Calculated properties

Compound & Space group & System & measured & Functional & Remark & Cell volume per atom [Å3/atom] \\
\hline
ordered ZnSe0.5S0.5 & P-4m2, #115 & periodic 3/3 multilayer & - & r2SCAN+D3(BJ) & - & 20.8 \\
Cu4TiGeSe6 & Cm & - & - & r2SCAN & - & 21.6 \\
GaAl4Co4Ge & P-3m1, #164 & periodic 2/2 multilayer & - & SevenNet-l3i5 (machine-learned potential) & - & 13.6 \\
AlPt2 & I4/mmm, #139 & - & - & vdW-DF-cx & - & 14.5 \\
Bi2Cd2SrBaH2 & P4mm, #99 & periodic 1/1 multilayer & - & r2SCAN+D4 & - & 25.1 \\
BaMg2AuCd & I4mm & - & - & PBEsol & - & 26.3 \\
V5Pd & P4/mmm & - & - & PET-OMAD-S (machine-learned potential) & - & 13.2 \\
WB2 & R-3m & - & WB2 (P6/mmm): volume = 8.03 Å³/atom (diffraction) & r2SCAN+SOC & - & 9.5 \\
BiSc3SbTe & P2/c, #13 & periodic 2/2 multilayer & - & PET-OMAD-S (machine-learned potential) & - & 25.0 \\
AgCuRu2Mg4 & P4/mmm, #123 & periodic 3/3 multilayer & - & HSE12s & - & 15.5 \\
ordered Al0.5Ga0.5N & P-4m2, #115 & periodic 3/3 multilayer & - & PET-OMat-S (machine-learned potential) & - & 11.2 \\
WMnP2 & P6_3/mmc, #194 & - & - & PET-OMat-S (machine-learned potential) & - & 13.6 \\
Ga8La2MgCa & P-4m2, #115 & periodic 1/1 multilayer & - & r2SCAN+SOC & - & 20.9 \\
In4AuAg & P-6m2, #187 & periodic 1/1 multilayer & - & r2SCAN+SOC & - & 22.8 \\
Ni6SnMn & P4/mmm, #123 & periodic 2/2 multilayer & - & r2SCAN+rVV10 & - & 11.8 \\
Cs2LaScCd2S6 & C2/m & 1 + 1 superlattice & - & r2SCAN & - & 29.1 \\
Ca4CdSnPb & R3m & 1 + 1 superlattice & - & r2SCAN & - & 31.8 \\
Ni3Cu3Ti4 & Cmmm, #65 & periodic 1/1 multilayer & - & EAM (force field) & doubtful: it relaxed to a cell whose proportions differ from the given one's by over 8% & 13.9 \\
PtIrSi2 & Pmc2_1, #26 & periodic 3/3 multilayer & - & MACE-MPA-0 (machine-learned potential) & - & 14.9 \\
rock-salt ScN & Fm-3m, #225 & - & volume = 11.39 Å³/atom (diffraction) & HSE06 & - & 11.4 \\
ordered NbAl0.5Ga0.5 & I-4m2, #119 & periodic 1/1 multilayer & - & PET-OMat-S (machine-learned potential) & - & 17.0 \\
Pd2V5Nb5 & Pmmm, #47 & periodic 1/1 multilayer & - & AM05 & - & 15.4 \\
Au10CrTi & Pmmm, #47 & periodic 1/1 multilayer & - & PBEsol & - & 16.7 \\
Ni2BC & Amm2, #38 & periodic 1/1 multilayer & - & HSE06 & - & 7.9 \\
WHfSi & Pnma, #62 & - & - & SG4 & - & 16.2 \\
ordered ScTe0.5Se0.5 & R3m, #160 & - & - & PBEsol & - & 21.8 \\
Cu4PbCaO6 & Pmm2, #25 & periodic 1/1 multilayer & - & r2SCAN & - & 13.1 \\
ordered TiSe0.5S0.5 & P-6m2, #187 & periodic 4/4 multilayer & - & r2SCAN & - & 16.0 \\
AgKBr2 & P4/mmm, #123 & periodic 1/1 multilayer & - & PET-OMat-S+D3(BJ) (machine-learned potential) & - & 28.7 \\
LiLa2AuO2Te2 & P-4m2 & - & - & r2SCAN & - & 21.7 \\
ordered Ta0.5Nb0.5Te2 & P3m1, #156 & periodic 2/2 multilayer & - & r2SCAN+D3(BJ) & - & 26.8 \\
4H-SnS2 & - & - & - & rev-vdW-DF2 & - & 23.1 \\